Simulation summary

Calculations on tetragonal Bi2Al4AsSb (P-42m) with PET-OMAD-S (machine-learned potential) yield a Voigt–Reuss–Hill shear modulus of 24.80 GPa, a VRH Young's modulus of 63.54 GPa, an elastic tensor component C11 of 70.81 GPa, an elastic tensor component C12 of 36.60 GPa, an elastic tensor component C13 of 37.19 GPa and an elastic tensor component C33 of 71.89 GPa.
With MACE-MPA-0 (machine-learned potential), we obtain for orthorhombic NbV2TiSi8 (Pmm2) a Voigt–Reuss–Hill shear modulus of 94.38 GPa, a VRH Young's modulus of 232.7 GPa, a Poisson's ratio from the Hill-averaged bulk and shear moduli of 0.233, a polycrystalline longitudinal sound velocity of 7.578 km s⁻¹, a polycrystalline shear wave velocity of 4.473 km s⁻¹ and a Debye temperature from elastic constants of 616.5 K.
Calculations on WZ indium arsenide with DFT-PBEsol (remark: doubtful) yield a Voigt–Reuss–Hill shear modulus of 24.46 GPa, a VRH Young's modulus of 64.06 GPa, an elastic tensor component C11 of 91.14 GPa, an elastic tensor component C12 of 45.64 GPa, an elastic tensor component C13 of 30.73 GPa and an elastic tensor component C33 of 108.0 GPa. In experiments on InAs (F-43m), the shear modulus is 28 GPa and the Young's modulus is 74 GPa.
With DFT-PBEsol, we obtain for cubic Zr2CaBaO6 (Fm-3m) a Voigt–Reuss–Hill shear modulus of 93.63 GPa, a VRH Young's modulus of 236.2 GPa, an elastic tensor component C11 of 338.6 GPa, an elastic tensor component C12 of 78.30 GPa and an elastic tensor component C44 of 74.93 GPa.
Calculations on rhombohedral GaIn2BiO6 (R3) with PET-MAD-S 1.6 (machine-learned potential) yield a Voigt–Reuss–Hill shear modulus of 61.58 GPa, a VRH Young's modulus of 162.6 GPa, an elastic tensor component C11 of 271.9 GPa, an elastic tensor component C12 of 144.6 GPa, an elastic tensor component C13 of 91.90 GPa and an elastic tensor component C33 of 193.8 GPa.
Calculations on R8 Si (R-3) with spline MEAM (force field) (remark: doubtful) yield a Voigt–Reuss–Hill shear modulus of 83.36 GPa, a VRH Young's modulus of 214.1 GPa, a total energy with respect to the Cmcm structure of -35.09 meV per atom, a Poisson's ratio from the Hill-averaged bulk and shear moduli of 0.284, a Vickers hardness (empirical model) of 12.59 GPa and a polycrystalline longitudinal sound velocity of 10.10 km s⁻¹. In experiments on Si (Fd-3m), the shear modulus is 63.7 GPa (300 K, sqrt(C44(C11-C12)/2) from single-crystal constants), the Young's modulus is 169 GPa (along cantilever length) and the microindentation hardness is 1150 kgf/mm². In experiments on Si (amorphous), the Poisson's ratio is 0.22 (298 K). In experiments on Si (diamond structure, Fd-3m), the longitudinal speed of sound is 8433 m/s, or 8.433 km/s.
With PET-OMAD-S (machine-learned potential), we obtain for rhombohedral Zn4S2SeTe (R3m) a Voigt–Reuss–Hill shear modulus of 28.77 GPa, a VRH Young's modulus of 74.91 GPa, an elastic tensor component C11 of 107.4 GPa, an elastic tensor component C12 of 43.46 GPa, an elastic tensor component C13 of 36.38 GPa and an elastic tensor component C33 of 120.9 GPa.
Calculations on In3As2Sb (I-4m2) with MACE-MPA-0 (machine-learned potential) yield a Voigt–Reuss–Hill shear modulus of 18.71 GPa, a VRH Young's modulus of 49.56 GPa, an elastic tensor component C11 of 78.28 GPa, an elastic tensor component C12 of 23.54 GPa, an elastic tensor component C13 of 39.88 GPa and an elastic tensor component C33 of 60.34 GPa.
Calculations on hexagonal cadmium sulphide with MACE-MPA-0 (machine-learned potential) yield a Voigt–Reuss–Hill shear modulus of 14.73 GPa, a VRH Young's modulus of 40.31 GPa, an elastic tensor component C11 of 70.68 GPa, an elastic tensor component C12 of 44.97 GPa, an elastic tensor component C13 of 35.34 GPa and an elastic tensor component C33 of 87.75 GPa. When CdS (P63mc) is measured, the shear modulus is 15 GPa, the Young's modulus is 45 GPa, the C11 is 84.2 GPa (hexagonal (6mm), single crystal), the C12 is 58.1 GPa (hexagonal, single crystal, constant electric field), the C13 is 51 GPa and the C33 is 93.8 GPa.
Calculations on orthorhombic GaIn2AsSb2 (Pmn2_1) with PET-OMat-S (machine-learned potential) yield a Voigt–Reuss–Hill shear modulus of 23.05 GPa, a VRH Young's modulus of 58.58 GPa, a Poisson's ratio from the Hill-averaged bulk and shear moduli of 0.271, a Vickers hardness (empirical model) of 3.480 GPa, a polycrystalline longitudinal sound velocity of 3.699 km s⁻¹ and a polycrystalline shear wave velocity of 2.074 km s⁻¹.
With DFT (LDA), we obtain for VIrSi (F-43m) a Voigt–Reuss–Hill shear modulus of 80.93 GPa, a VRH Young's modulus of 216.8 GPa, an elastic tensor component C11 of 306.1 GPa, an elastic tensor component C12 of 185.2 GPa, an elastic tensor component C44 of 98.41 GPa and a Poisson's ratio from the Hill-averaged bulk and shear moduli of 0.340.
Calculations on Hf3ZrTi4Si8 (Pm) with PET-OMat-S (machine-learned potential) yield a Voigt–Reuss–Hill shear modulus of 90.12 GPa and a VRH Young's modulus of 224.2 GPa.